Q: What does rev-vdW-DF2 give for monoclinic WMo$_3$Se$_4$Te$_4$ (Pm, monoclinic)?
A: The unit-cell parameter a is 5.916 Å, the b lattice parameter is 3.420 Å, the cell parameter along the c axis is 13.63 Å, the mass per unit volume is 7.813 g/cc, the average nearest-neighbor distance is 2.605 Å and the interaxial angle β in the conventional cell is 90.02 °.

Q: What does GGA-PBEsol give for Li2CuI3 (P-3m1)?
A: The bulk modulus is 30 GPa.

Q: What does GGA-PBEsol give for trigonal MnCoAsBr (P3m1, trigonal) (at 4 GPa)?
A: The unit-cell parameter a is 3.414 Å, the cell parameter along the c axis is 6.076 Å, the mass per unit volume is 7.274 g/cc and the average nearest-neighbor distance is 2.406 Å.

Q: What does MACE-MPA-0+D3(BJ) (machine-learned potential) give for trigonal ordered InSe$_{0.75}$S$_{0.25}$ (P3m1, trigonal)?
A: The frequency of the lowest Γ-point optical mode (negative values denote imaginary frequencies) is 17.56 1/cm.

Task: estimate the r²SCAN result for anatase-type ZrO$_2$.
Answer: computed minimum direct band gap 4.695 eV
Experiment gives ZrO2 (monoclinic, P21/c) a smallest direct gap of 5.3 eV (electron energy loss spectroscopy).

Q: What does EAM (force field) give for tetragonal FePdCo$_2$ (I4/mmm, tetragonal) (+2.4% biaxial strain in the (001) plane)?
A: The E$_{strain}$ is 3.215 meV/atom and the avg. in-plane stress (+ = tension) is 1.353 GPa.

Task: estimate the GGA-PBEsol result for cubic MgLi (Pm$\bar{3}$m, cubic) (on the lattice of MgAg).
Answer: elastic stiffness coefficient c$_{44}$ 35.54 GPa, Poisson's ratio (Voigt–Reuss–Hill average) 0.261, longitudinal wave speed c$_L$ in a polycrystal 6.908 km s⁻¹, isotropic aggregate V$_S$ 3.928 km s⁻¹ and Debye characteristic temperature from elastic data 498.7 K

Q: What does GGA-PBEsol give for hexagonal InAl$_2$N$_3$ (P6$_3$mc, hexagonal) (+3.38% shear strain between [1-100] and [0001])?
A: The average nearest-neighbor distance is 1.923 Å, the minimum first-shell distance around N is 1.870 Å and the longest center-to-vertex distance in the N coordination polyhedron is 2.184 Å.

Q: What does PET-OMat-S (machine-learned potential) give for AuCrS₂ (No. 166)?
A: The formation energy is -0.53 eV atom⁻¹.

Task: estimate the GGA-PBE result for Ba2ZrTiO6 (P4/mmm).
Answer: formation energy -3.18 eV atom⁻¹

Q: What does GGA-PBEsol give for orthorhombic ordered Hf$_{0.5}$Ti$_{0.5}$Si (Pmc2$_1$, orthorhombic)?
A: The formation energy is -0.85 eV atom⁻¹.

Q: What does GGA-PBE give for tetragonal Ni$_2$CuSn (P4/mmm, tetragonal) (P4/mmm order with 67% unlike pairs)?
A: The electronic density of states near the Fermi level (within about 0.4 eV) is 0.559 states/eV per atom and the ΔE vs. Fm$\bar{3}$m order is 62.96 meV/atom.

Q: What does GGA-PBE give for hexagonal CuAl (P$\bar{6}$m2, hexagonal)?
A: The unit-cell parameter a is 2.795 Å, the cell parameter along the c axis is 4.068 Å, the mass per unit volume is 5.463 g/cc, the average nearest-neighbor distance is 2.596 Å, the minimum first-shell distance around Al is 2.596 Å and the longest center-to-vertex distance in the Al coordination polyhedron is 2.795 Å.
Measurements on CuAl (body-centered orthorhombic) find a density of 5.13 g/cm³.

Task: estimate the GGA-PBE result for Al5Co2MnPtAu (Pm).
Answer: electronic density of states near the Fermi level (within about 0.2 eV) 0.437 states/eV per atom, spin polarisation of the electronic states near the Fermi level -26.16 % and maximum local spin moment 1.593 Bohr magnetons

Q: What does GGA-PBEsol give for monoclinic PdNi$_3$GeSi$_3$ (Pm, monoclinic) (remark: doubtful: it includes the strain energy of another functional's geometry)?
A: The formation energy is -0.51 eV atom⁻¹.

Q: What does AM05 give for rhombohedral AgCuCl$_2$ (R3m, rhombohedral) (at 3 GPa)?
A: The V/N is 20.4 Å³ per atom.